heideite (FeTi<sub>2</sub>S<sub>4</sub>), (001)-oriented surface by DFT (r2SCAN) (remark: on (001), next to S and Ti) => barrier to splitting gaseous H2 in r2SCAN 1.418 eV, energy of H2's fragments side by side in r2SCAN 1.12 eV, transition-state energy for splitting H2 in r2SCAN 1.42 eV
Rh<sub>2</sub>In<sub>5</sub> [C2/m] by DFT (r2SCAN) => bulk modulus 95 GPa
CoGe<sub>3</sub>S<sub>8</sub>F<sub>48</sub> [C2/m] by r²SCAN+rVV10 => density 2.87 g/cm³, energy above competing phases 54 meV/atom, cohesive energy 3.43 eV/atom
Lu<sub>2</sub>O<sub>2</sub>S (lutetium oxysulfide) [P-3m1] by hybrid DFT (HSE06) => calculated band gap 4.21 eV [observed: band gap 4.48 eV (powder, diffuse reflectance)]
Mn2In2O7 [Fd-3m] by a search for hops corrected in HSE06 (with a learned potential, which alone relaxed some or all structures) (remark: here with no correction for the supercell's size) => migration barrier for O by vacancies in all three directions, by HSE06 0.79 eV
La<sub>3</sub>Ru<sub>2</sub>Ga<sub>2</sub> [P2<sub>1</sub>/m] by DFT (r2SCAN) => net magnetic moment 0.00 μB per atom
Ca<sub>2</sub>GaPbN [P2<sub>1</sub>/m] by DFT (r2SCAN) => bulk modulus 55 GPa
VMo<sub>3</sub>Sb<sub>4</sub>O<sub>4</sub>F<sub>36</sub> [P1] by hybrid DFT (HSE06) => calculated least direct gap 3.09 eV
PbMg<sub>24</sub>Zn<sub>7</sub>Te<sub>32</sub> [P-43m] by HSEsol => volume 32.3 Å³ per atom
Sc<sub>5</sub>Se<sub>3</sub> [Pnma] by DFT (r2SCAN) => density 4.89 g/cm³, energy above competing phases 134 meV/atom, cohesive energy 4.71 eV/atom, states at Fermi level 0.65 per eV per atom
SnNb<sub>2</sub>(CP<sub>3</sub>O<sub>12</sub>)(PO<sub>4</sub>)<sub>3</sub> [R3], (11-26)-oriented surface by DFT (r2SCAN) (remark: perhaps lowered by a distortion) => surface energy 0.91 J/m²
CuPtPS<sub>2</sub> [Cmc2<sub>1</sub>] by r²SCAN with spin-orbit coupling => spin splitting at the valence edge in r2SCAN 0.000 meV, linear coefficient of the valence edge's spin splitting in r2SCAN 0.14 eV Å, share of Rashba's pattern in the valence edge's spins in r2SCAN 84 %, share of the valence edge's spins on one axis in r2SCAN 87 %, overall share of the valence edge's spins on one axis in r2SCAN 87 %
Sr<sub>3</sub>Sn<sub>4</sub>Bi [I4/mcm] by r²SCAN+rVV10 => volume 31.9 Å³ per atom
V<sub>2</sub>RhIr<sub>5</sub> [P4/mmm], (112)-oriented surface by DFT (r2SCAN) => work function 5.33 eV
Hf<sub>3</sub>Cu<sub>4</sub>Si<sub>2</sub> [P-62m] by DFT (r2SCAN) => energy of the cheapest swap of two unlike atoms 0.92 eV
SmPt3Se4 [Pm-3n, cubic] by DFT (r2SCAN) => formation energy -0.84 eV per atom
m-Ni<sub>4</sub>B<sub>3</sub>, Si<sub>i</sub> center by DFT (r2SCAN) (remark: with one B atom pushed out of its site) => volume that one added Si atom takes up 15.6 Å³
beta-silicon nitride by hybrid DFT (HSE06) => least vertical distance from the electrons' band to the next, near its edge, in HSE06, up to 5 eV 0.36 eV
wolframite-type nickel molybdate [P2/c] by hybrid DFT (HSE06) => largest atomic moment 1.71 μB, magnetisation 0.00 T, lead of parallel spins over the best other order -10 meV per magnetic atom [observed: NiMoO4 (C2/m): ordered moment 1.62 μB (for Ni, 1.5 K, neutron powder diffraction)]
Cd<sub>15</sub>Be<sub>8</sub>AuO<sub>24</sub> [P1] by DFT (r2SCAN) => largest atomic moment 0.30 μB, magnetisation 0.00 T, lead of parallel spins over the best other order -2 meV per magnetic atom
Gd<sub>24</sub>InGa<sub>7</sub>O<sub>48</sub> [Cm] by DFT (r2SCAN) => volume 13.9 Å³ per atom
TiS<sub>3</sub> (titanium trisulfide) [P2<sub>1</sub>/m] by vdW-DF-cx => density 3.32 g/cm³, energy above competing phases -53 meV/atom [observed: density 3.22 g/cm³ (pycnometry)]
Co2ZnB [C2/m, monoclinic] by r²SCAN+rVV10 => formation energy -0.14 eV per atom
La<sub>2</sub>In [P-6m2] by DFT (r2SCAN) => density 6.53 g/cm³, energy above competing phases 7 meV/atom, cohesive energy 3.91 eV/atom, states at Fermi level 0.74 per eV per atom
HfVW [Imma], (121) surface by DFT (r2SCAN) (remark: on (121), O next to Hf, H to Hf and V) => barrier to splitting adsorbed H2O in r2SCAN 0.20 eV, transition-state energy for splitting H2O in r2SCAN -0.92 eV
Ra<sub>8</sub>In<sub>8</sub>O<sub>19</sub> [Cm], (110)-oriented surface by DFT (r2SCAN) => surface energy 0.92 J/m²
Pd<sub>4</sub>Zn<sub>3</sub>Al [I4/mmm], (114)-oriented surface by RPBE => adsorption energy of C by RPBE 3.681 eV, adsorption energy of CH3 by RPBE 1.03 eV, adsorption energy of C less that of CH3 by RPBE 2.65 eV
Ni<sub>31</sub>In [I4/mmm] by DFT (r2SCAN) => shear modulus 95 GPa, Young's modulus 247 GPa
Y<sub>2</sub>W<sub>2</sub>O<sub>7</sub> [R3m] by DFT (r2SCAN) => largest atomic moment 1.00 μB, magnetisation 0.00 T, lead of parallel spins over the best other order -14 meV per magnetic atom
Nd<sub>7</sub>DySe<sub>8</sub> [Fm-3m] by r²SCAN+rVV10 (remark: 4f moments left out) => net magnetic moment 0.00 μB per atom
Ba<sub>2</sub>Ni<sub>5</sub>Ge<sub>4</sub> [C2/m] by r²SCAN+rVV10 => bulk modulus 73 GPa
ZrTi2N [C2/m] by DFT (r2SCAN) => density 5.51 g/cm³, energy above competing phases 74 meV/atom, cohesive energy 5.99 eV/atom, states at Fermi level 0.66 per eV per atom